DFT results

Crystal & Space group & System & Theory & Remark & Theoretical E$_g$^dir [eV] & observed \\
\hline
As2 Ga1 In3 P2 & No. 156 & - & PBEsol0 & - & 1.332 & - \\
Ba3 O9 Pb1 Zr2 & No. 164 & -2.25% biaxial strain in (0001), no Poisson relaxation & B1WC & - & 5.078 & - \\
Al1 As2 B2 P1 & No. 44 & under uniaxial strain of -1% in the [010] direction & GW (G₀W₀@PBE) & - & 1.948 & - \\
TlLiCd3O4 & Cm & - & DD-r²SCANH+SOC & - & 2.618 & - \\
Ba2 S1 Se1 Te2 & No. 1 & biaxially strained by -1.2% in the (001) plane & GW (G₀W₀@r²SCAN) & - & 2.034 & - \\
Cs1 Li2 Rb1 Se4 Sn1 & No. 3 & - & N12-SX & - & 2.905 & - \\
Ca1 F6 Pb2 & No. 71 & - & N12 & - & 5.079 & - \\
O3 Sc2 & No. 148 & - & evGW@r²SCAN & - & 7.644 & O3 Sc2 (cubic, Ia-3): band gap 6.0 eV \\
Hg2 Mg1 Te6 Zn3 & No. 156 & under uniaxial strain of -1.2% in the [0001] direction & GGA-PBEsol & - & 0.355 & - \\
cubic Sr$_2$Si & - & biaxially strained by -0.8% in the (001) plane & HSEsol & - & 0.666 & - \\
Ba2 Br1 Sb1 & No. 123 & - & HSE & doubtful & 0.305 & - \\
ordered Ga$_{0.2}$Al$_{0.8}$P & No. 82 & +1% biaxial strain in (110), no Poisson relaxation & HSE & - & 2.744 & - \\
Sc2SSe2 & Immm & at 1 GPa & HSE & - & 1.872 & - \\
F4 H2 K1 Rb1 & No. 97 & under an applied pressure of 4 GPa & HSE & - & 9.528 & - \\
F5 V1 & No. 9 & under an applied pressure of 1 GPa & DD-r²SCANH & - & 8.156 & - \\
Cd1 Ge1 Se4 Zn1 & No. 82 & +2.4% [100] uniaxial strain, lateral dimensions fixed & HSE & - & 1.779 & - \\
CuPt-type In$_{0.5}$Al$_{0.5}$P & - & under an applied pressure of 3 GPa & HSE & - & 2.653 & In0.5Al0.5P (alloy, F-43m): smallest direct gap 2.61 eV (film, 6e+17 carriers per cm³, p-type cladding layer in laser structure, photoreflectance) \\
O2 P1 S1 Y1 & No. 156 & - & HSE & - & 3.399 & - \\
La1 Li1 S2 & No. 164 & - & HSE & - & 3.250 & - \\
Nb1 Rb3 Se1 Te3 & No. 160 & biaxially strained by -2.4% in the (0001) plane & GW (G₀W₀@r²SCAN) & - & 2.573 & - \\
In3GaAlAs5 & R3m & on the lattice of In3GaAlP5 & GW (G₀W₀@r²SCAN) & - & 1.222 & - \\
Cd1 Mg5 O6 & No. 123 & - & revTPSS & - & 3.020 & - \\
Al6 As3 Ga1 P4 & No. 160 & - & r²SCANh & - & 2.580 & - \\
La1 O3 Sc1 & No. 161 & - & GGA-PBEsol & - & 4.186 & La1 O3 Sc1 (Pnma): band gap 6.0 eV (onset of optical conductivity) \\
La1 S4 Tl2 Y1 & No. 10 & biaxially strained by +1.6% in the (001) plane & LAK & - & 2.480 & - \\
Cl6 S1 Tl2 & No. 71 & - & r²SCAN+rVV10 & - & 2.446 & - \\
Cd1 N2 Si1 & No. 122 & under an applied pressure of 8 GPa & M06-HF & - & 10.59 & - \\
CaTi2O4-type MgAl$_2$O$_4$ & - & under uniaxial strain of -0.5% in the [001] direction & HSE & - & 7.169 & - \\
Al1 N3 Y2 & No. 71 & - & TASK & - & 2.138 & - \\
La1 O8 V2 Y1 & No. 119 & under an applied pressure of 6 GPa & HSE & - & 4.684 & - \\
beta-SeO2 & Pmc21 & - & HSE06+D3(BJ) & - & 5.643 & - \\
Ga2 Mg1 N4 Si1 & No. 121 & +3% biaxial strain in (001), no Poisson relaxation & LDA & - & 2.614 & - \\